Computed values

formula & space group & case & theory & volume [Å³ per atom] & expt. \\
\hline
rhombohedral In2B3N3As2 & R3m & at p = 1.5 GPa & rVV10 & 13.3 & - \\
rhombohedral ordered Cd0.2Zn0.8S0.8Te0.2 & R3m & biaxially strained by -1% in the (0001) plane & DFT-PBE & 22.8 & - \\
Si2GeO6 & C222 & at 5 GPa & PET-OMAD-S (machine-learned potential) & 14.0 & - \\
Si3Ge2Sn & P3m1 & -1% uniaxial strain along [1-100] & PET-MAD-S 1.6 (machine-learned potential) & 23.1 & - \\
rhombohedral TaTiC2 & R-3m & biaxially strained by -0.5% in the (0001) plane & DFT-PBEsol & 10.4 & - \\
rhombohedral GaBNSb & R3m & - & DFT (LDA) & 14.7 & - \\
orthorhombic MoTi2N3 & Immm & at p = 4 GPa & DFT-PBE & 9.6 & - \\
CsCl-type TlCl & - & - & DFT-PBEsol & 26.7 & volume 29.68 Å³/atom (diffraction) \\
HT-CoLiO2 & - & - & DFT-PBE & 8.2 & volume 8.04 Å³/atom (298 K, diffraction) \\
monoclinic ordered PbS0.5Se0.25Te0.25 & Pm & biaxially strained by +2.25% in the (100) plane & DFT (LDA) & 28.1 & - \\
Ti8C5 & R-3m & -1% biaxial strain in the (11-20) plane & r2SCAN+D3(BJ)-ATM & 12.1 & - \\
AlSb & - & - & RPBE & 30.8 & volume 28.86 Å³/atom (diffraction) \\
cubic PbTiO3 & Pm-3m & - & DFT-PBE & 12.6 & PbTiO3 (P4mm): volume 12.62 Å³/atom (298 K, diffraction) \\
orthorhombic ordered Sn2.5Ge0.5C2 & Imm2 & - & DFT-r2SCAN & 18.2 & - \\
orthorhombic ZnSnO2 & Cmc21 & - & rev-vdW-DF2 & 13.8 & - \\
hexagonal CuTiAs & P63/mmc & - & DFT-PBE & 15.2 & - \\
Cu2AsF & P-4m2 & - & revPBE & 16.4 & - \\
In3GaN3As & Pm & -2.4% uniaxial strain along [100] & PET-MAD-S 1.6 (machine-learned potential) & 16.9 & - \\
cubic PtSe & Fm-3m & - & DFT-r2SCAN & 18.1 & - \\
B-Nb2O5 & - & uniaxial [010] strain of +1.6% & DFT-r2SCAN & 12.2 & unstrained Nb2O5 (C2/c): volume 11.91 Å³/atom (diffraction) \\
orthorhombic TiHf2O6 & Immm & at p = 8 GPa & MACE-MPA-0 (machine-learned potential) & 10.1 & - \\
SnGeSi10 & Cm & -2% biaxial strain in the (100) plane & DFT-r2SCAN & 20.7 & - \\
monoclinic Nb2Ti4C3N3 & Pm & - & DFT-PBEsol & 10.0 & - \\
KCl & - & - & DFT-r2SCAN & 31.1 & volume 31.08 Å³/atom (298 K, diffraction) \\
AuPd3 & R-3m & - & DFT-PBE & 16.0 & - \\
monoclinic Ni3Fe5 & C2 & uniaxial [010] strain of -4.5% & PET-OMat-S (machine-learned potential) & 11.3 & - \\
hexagonal MoCrN2 & P63/mmc & biaxially strained by +1.2% in the (0001) plane & DFT-r2SCAN & 9.2 & - \\
monoclinic ordered CdS0.25Se0.75 & Cm & uniaxial [010] strain of +1% & DFT-PBEsol & 27.2 & - \\
tetragonal Co2Ru & I4/mcm & - & MACE-MPA-0 (machine-learned potential) & 12.8 & - \\
hexagonal ordered YIn0.5Ga0.5S3 & P-6m2 & - & DFT-PBEsol & 23.2 & - \\
Cr2HfO5 & C2/c & - & PBE+U & 11.4 & - \\
monoclinic ordered CoNiGe0.5Si1.5 & Pm & biaxially strained by +1.6% in the (001) plane & GFN1-xTB (tight binding) & 13.1 & - \\